{"formula": "rhombohedral BIn3P4", "sg": "R3m", "xc": "GGA-PBEsol", "remark": "doubtful", "N(E) within ~0.2 eV of EF [states/eV per atom]": 0.029}
{"formula": "PdAg3", "sg": "I4/mmm", "xc": "EAM (force field)", "frequency of the lowest Γ-point optical mode (negative values denote imaginary frequencies) [cm^-1]": 117.8}
{"formula": "Ba2LaFe3O9", "sg": "P-3m1", "case": "+1% uniaxial strain along [11-20]", "xc": "LDA", "N(E) within ~0.4 eV of EF [states/eV per atom]": 0.341, "spin polarization near EF [%]": -48.57, "largest local magnetic moment (spin contribution) [μB]": 2.590, "E(ε) − E(0) [meV/atom]": 0.890, "uniaxial stress (+ tensile, − compressive) [GPa]": 2.746}
{"formula": "tetragonal GaNbO6Sr2", "sg": "P4/mmm", "xc": "LDA", "remark": "doubtful: it includes the strain energy of another functional's geometry", "formation energy from the elements [eV/atom]": -3.24}
{"formula": "InSe", "case": "ultrathin sheet, -0.8% in-plane uniaxial strain perpendicular to the shortest lattice vector", "xc": "GGA-PBE", "average distance from each atom to its closest neighbor [Å]": 2.677, "thickness between the outermost atoms [Å]": 5.388, "minimum first-shell distance around Se [Å]": 2.677, "first-shell Se bond distance (max.) [Å]": 2.682, "in-plane lateral strain [%]": 0.227}
{"formula": "monoclinic N2NbTa", "sg": "P2/m", "case": "12 GPa", "xc": "LAK", "N(E) within ~0.4 eV of EF [states/eV per atom]": 0.365}
{"formula": "CoPt2NiAl4", "sg": "I4mm", "xc": "r²SCAN", "N(E) within ~0.2 eV of EF [states/eV per atom]": 0.348, "spin polarization near EF [%]": 5.79, "largest local magnetic moment (spin contribution) [μB]": 1.110}
{"formula": "tetragonal O2PbSn", "sg": "P4mm", "case": "ε_[110] = +1.5%, uniaxial", "xc": "RPBE", "calculated band gap Eg [eV]": 0.77}
{"formula": "tetragonal Co9NbTaTi", "sg": "P4mm", "case": "(001)-plane biaxial strain: +1%", "xc": "GGA-PBEsol", "N(E) within ~0.4 eV of EF [states/eV per atom]": 1.191}
{"formula": "trigonal AlGeHSr", "sg": "P3m1", "xc": "GGA-PBE", "G_Hill [GPa]": 38.06, "Hill Young's modulus EH [GPa]": 90.06, "elastic tensor component C11 [GPa]": 128.0, "elastic tensor component C12 [GPa]": 32.70, "elastic tensor component C13 [GPa]": 18.14}
{"formula": "monoclinic CGeSi2", "sg": "Cm", "case": "(010)-plane biaxial strain: +1%", "xc": "CHGNet 0.3.0 (machine-learned potential)", "remark": "doubtful: it relaxed to a cell whose proportions differ from the given one's by over 8%", "E(ε) − E(0) [meV/atom]": 2.120, "mean in-plane stress (negative in compression) [GPa]": 2.245}
{"formula": "HfReS2Te2", "sg": "Imm2", "case": "-2% biaxial strain in the (001) plane", "xc": "GGA-PBE", "calculated band gap Eg [eV]": 0.00}
{"formula": "alpha-B", "xc": "GW (G₀W₀@PBE)", "calculated Eg (direct) [eV]": 2.252, "measured": "B (amorphous): smallest direct gap 1.38 eV (film, from spectral dependence of imaginary permittivity, optical constants)"}
{"formula": "Pb2ZrNbO6", "sg": "P4mm", "xc": "GGA-PBEsol", "N(E) within ~0.2 eV of EF [states/eV per atom]": 0.280}
{"formula": "monoclinic Ag3CuPd2Sn2", "sg": "Pm", "xc": "GGA-PBEsol", "formation energy from the elements [eV/atom]": -0.20}
{"formula": "monoclinic GaInLi2O4", "sg": "C2/m", "xc": "GGA-PBEsol", "remark": "doubtful", "orientationally averaged effective hole mass (harmonic average) [m0]": 1.251}
{"formula": "cubic BiCa6N2Pb", "sg": "Fm-3m", "xc": "PET-OMat-S (machine-learned potential)", "formation energy from the elements [eV/atom]": -0.91}
{"formula": "orthorhombic Al4AsP3", "sg": "Amm2", "xc": "PBE+D2", "effective mass of electrons [m0]": 0.31}
{"formula": "Se5S", "sg": "P1", "case": "-1% uniaxial strain along [001]", "xc": "GLLB-SC", "remark": "doubtful", "orientationally averaged effective hole mass (harmonic average) [m0]": 0.431}
{"formula": "rhombohedral Cu2NbO6Ta", "sg": "R3", "case": "6 GPa", "xc": "GGA-PBEsol", "a-axis lattice constant [Å]": 5.124, "unit cell dimension c [Å]": 14.05, "calculated density [g/cm³]": 7.749, "average distance from each atom to its closest neighbor [Å]": 1.950, "average Cu-site bond length (6 nearest neighbors) [Å]": 2.389}
{"formula": "tetragonal N3NbTiZr", "sg": "I4mm", "case": "(001)-plane biaxial strain: -1%", "xc": "LDA", "N(E) within ~0.2 eV of EF [states/eV per atom]": 0.421}
{"formula": "InGa5P6", "sg": "Cm", "xc": "r2SCAN+D3(BJ)-ATM", "frequency of the lowest Γ-point optical mode (negative values denote imaginary frequencies) [cm^-1]": 60.29}
{"formula": "β-quartz O2Si", "case": "6 GPa", "xc": "Vashishta (force field)", "V/N [A^3/atom]": 12.1, "measured": "O2Si (P6222) at ambient pressure: volume 13.23 Å³/atom (diffraction)"}
{"formula": "tetragonal HfN2Ti", "sg": "P4/mmm", "case": "strained +3% in shear between [110] and [001]", "xc": "GGA-PBE", "average distance from each atom to its closest neighbor [Å]": 2.133, "minimum first-shell distance around N [Å]": 2.040, "first-shell N bond distance (max.) [Å]": 2.342}
{"formula": "trigonal CdO4Zn3", "sg": "P3m1", "case": "ε_[0001] = +4.5%, uniaxial", "xc": "GLLB-SC", "calculated band gap Eg [eV]": 1.27, "measured": "CdO4Zn3 (alloy, P63mc): band gap 2.46 eV (film, near-band-edge luminescence)"}
{"formula": "trigonal CaO3Sr2", "sg": "P-3m1", "case": "(0001)-plane biaxial strain: -2.4%", "xc": "revPBE+D3", "remark": "without LO-TO splitting", "highest-frequency Γ mode without LO–TO splitting [cm^-1]": 493}
{"formula": "HfTe2", "sg": "P-3m1", "xc": "PBE+D3(BJ)", "V/N [A^3/atom]": 28.6}
{"formula": "hexagonal Ba2Br3Hf2P3", "sg": "P-6m2", "xc": "GGA-PBE", "N(E) within ~0.2 eV of EF [states/eV per atom]": 0.215}
{"formula": "Janus SnSSe", "sg": "P3m1", "case": "P3m1 order with 50% unlike pairs", "xc": "PET-OMat-S+D3(BJ) (machine-learned potential)", "V/N [A^3/atom]": 24.2}
{"formula": "orthorhombic AsClGa2", "sg": "Pmn21", "case": "+2% biaxial strain parallel to (001), zero out-of-plane strain", "xc": "HSE06@PBE", "calculated Eg (direct) [eV]": 1.348}
{"formula": "rhombohedral FeGaO6Sb2", "sg": "R3", "case": "(0001)-plane biaxial strain: -2%", "xc": "GGA-PBEsol", "calculated band gap Eg [eV]": 0.69}
{"formula": "rhombohedral C3Si2", "sg": "R3m", "case": "(0001)-plane biaxial strain: +1%", "xc": "r²SCAN", "orientationally averaged effective hole mass (harmonic average) [m0]": 0.596}